With r2SCAN, we obtain for PbS2Ti (R-3m, #166) a density of 5.92 g/cm³, an energy above competing phases of 4 meV/atom, a cohesive energy of 4.54 eV/atom and a states at Fermi level of 0.55 per eV per atom.

With r2SCAN, we obtain for Cu2Se3Si (Cc, #9) a net magnetic moment of 0.0 μB per atom.

Calculations on CaCrO4Pr (Cmc2_1, #36) with r2SCAN+U yield a density of 5.58 g/cm³ and an energy above competing phases of 42 meV/atom.

Calculations on bismuth telluride (R-3m, #166) with r2SCAN's bands fitted to HSE06's (with spin-orbit coupling) yield a band gap of the bands used, in HSE06 with spin-orbit coupling of 0.18 eV.

With r2SCAN, we obtain for DyO6SbTi(2-1-12) surface (P312, #149) a surface energy of 1.2 J/m².

Calculations on Y2GeP (C2/m) with HSE06 yield a volume of 24 Å³ per atom.

Calculations on Cr2O3 (R-3c) with r2SCAN+U yield a shear modulus of 120 GPa and a Young's modulus of 308 GPa. Experiment gives Cr2O3 (R-3c) a shear modulus of 129 GPa and a Young's modulus of 276 GPa (possibly elevated).

With r2SCAN, we obtain for Gd2O3 (Ia-3) (temperature: 300) a share of the heat-carrying phonons' scattering that is by four-phonon collisions at 300 K by the Boltzmann equation in r2SCAN of 2.5 % and a free path beyond which half of the heat is carried at 300 K by the Boltzmann equation in r2SCAN of 117.2 nm.